NaMgAgF6 [P312] by DFT-PBEsol (remark: doubtful: the cells may be in different spin or electronic states, so their differences needn't come from the stated change) → calculated E_gap 0.0 eV
α-magnesium sesquicarbide by DFT-r2SCAN → calculated E_gap 2.0 eV
Al1 As2 Ga1 [P3m1, no. 156], +1.5% biaxial strain in the (0001) plane by DD-RSH-CAM → calculated E_gap 1.4 eV
Cd1 Se2 Te2 Zn3 [Pm, no. 6], -1.2% biaxial strain in the (010) plane by SOGGA → calculated E_gap 0.6 eV
Ag1 Cu1 In1 [I4mm, no. 107], -1.5% biaxial strain in the (100) plane by DFT-HSE06 → calculated E_gap 0.0 eV
Cd1 Mg2 O2 S1 [Cm, no. 8] by DFT-HSE06 → calculated E_gap 1.6 eV
Al1 In1 Se2 Te1 [Cm, no. 8], +1.6% biaxial strain in the (001) plane by r2SCAN+rVV10 (remark: doubtful: the gap is so narrow that the bands may be crossed or inverted) → calculated E_gap 0.1 eV
zinc-blende aluminum arsenide, +1% biaxial strain in the (111) plane by DFT-HSE06 → calculated E_gap 2.2 eV; vs experimental value: unstrained AlAs (F-43m): band gap = 2.16 eV (approximate)
Na2InAlS4 [I-4] by evGW0@PBEsol → calculated E_gap 4.3 eV
Mg1 Se5 Zn4 [R3m, no. 160] by GW (G₀W₀@r2SCAN) → calculated E_gap 2.7 eV
B1 Mo1 W1 [Cmcm, no. 63] by r2SCAN+SOC → calculated E_gap 0.0 eV
Pd1 Te1 Y2 [R3̄m, no. 166] by DFT-HSE06 → calculated E_gap 0.0 eV
P1 Sr1 Zn2 [I4̄m2, no. 119] by SCAN+rVV10 → calculated E_gap 0.0 eV
Mg2 Pb3 S4 Se1 [R3m, no. 160] by N12-SX → calculated E_gap 1.8 eV
Ge3 S2 Se6 Sn1 [Pm, no. 6] by HSE06+D3(BJ) → calculated E_gap 0.3 eV
Br1 Cl2 K1 [R3̄m, no. 166], on the lattice of RbBrCl2 by DFT-PBEsol → calculated E_gap 2.3 eV
Al1 Ca1 N1 O1 [Pmc2₁, no. 26] by AM05 → calculated E_gap 1.9 eV
F6 Y1 Zr1 [Fm3̄m, no. 225], +1.5% uniaxial strain along [110], other dimensions held by OFR2 → calculated E_gap 0.0 eV
Ag1 S3 Ta1 [Cmcm, no. 63] by BEEF-vdW → calculated E_gap 0.0 eV
C15 ZrCo₂, -1.6% uniaxial strain along [001] by HISS → calculated E_gap 0.0 eV
Ag1 K4 Rb1 Sb2 [R3̄m, no. 166] by PBEsol+D4+SOC → calculated E_gap 0.7 eV
Au1 In1 Li2 [F4̄3m, no. 216] by AM05 → calculated E_gap 0.0 eV
O1 Pd1 Rb2 Se1 [Imm2, no. 44] by RS-DDH → calculated E_gap 2.6 eV
Be2Zn3S4Se [I-4m2], +2.4% shear strain between [100] and [001] by DFT-PBEsol → calculated E_gap 2.7 eV
Mo2 Se2 Te4 W1 [P3m1, no. 156] by HISS → calculated E_gap 0.8 eV
MgZn2O3 [Pmm2] by v2-sregTM → calculated E_gap 1.4 eV; vs experimental value: MgZn2O3 (alloy, P63mc): band gap = 3.99 eV (film, optical transmission)
Mo3Cu2Al [P4/mmm] by DFT (LDA) → calculated E_gap 0.0 eV
Ge5 Si3 Zr4 [Cm, no. 8] by DFT-HSE06 → calculated E_gap 0.0 eV
Ca1 Si4 Sr1 [I4̄m2, no. 119] by DFT-HSE06 → calculated E_gap 0.0 eV
Br2 Cl4 Rb2 Ti1 [I4/mmm, no. 139], +1.6% biaxial strain in the (001) plane by SCAN0 → calculated E_gap 4.0 eV
bismuth tetratitanate [C2/m, no. 12], +1% biaxial strain in the (001) plane by DFT-r2SCAN → calculated E_gap 2.5 eV; vs experimental value: unstrained Bi2Ti4O11 (monoclinic, C2/c): optical gap = 3.24 eV (powder, UV-Vis diffuse reflectance)
Cl3 Hg2 I1 [Pmm2, no. 25] by HSE06+D3(BJ) (remark: doubtful: it relaxed to a cell whose proportions differ from the given one's by over 8%) → calculated E_gap 2.0 eV